WC-type ZrSe in P-6m2; r²SCAN; volume 20.1 A^3/atom
Ag₂ZnGeSe₄ in Fmm2; PBEsol; volume 24.3 A^3/atom
TiAl₂Cu₂ in R-3m; MACE-MPA-0 (machine-learned potential); volume 14.3 A^3/atom
ZrSSe in Cm; r2SCAN+D3(BJ); volume 24.2 A^3/atom
PbTe in Cmcm; GFN1-xTB (tight binding); volume 30.1 A^3/atom [experiment: PbTe (Fm-3m): volume = 33.90 Å³/atom (diffraction)]
Mg₂CdHgZn₄Te₈ in Amm2; HSE06; volume 31.7 A^3/atom
Li2SnS3 in Cmc21; PBEsol; volume 21.9 A^3/atom [experiment: Li2SnS3 (C2/c): volume = 18.06 Å³/atom (296 K, diffraction)]
GaAl₄As₂Sb₃ in I-4m2; PET-OMat-S+D3(BJ) (machine-learned potential); volume 26.5 A^3/atom
Li2NiCu9 in P-3m1; r²SCAN; volume 11.4 A^3/atom
HfFeRhAl in F-43m; SevenNet-l3i5 (machine-learned potential); volume 14.6 A^3/atom
TiRuIrSn in Imm2; HSE06; volume 15.4 A^3/atom
InAl₃P₃Sb in Cm; PBEsol; volume 23.7 A^3/atom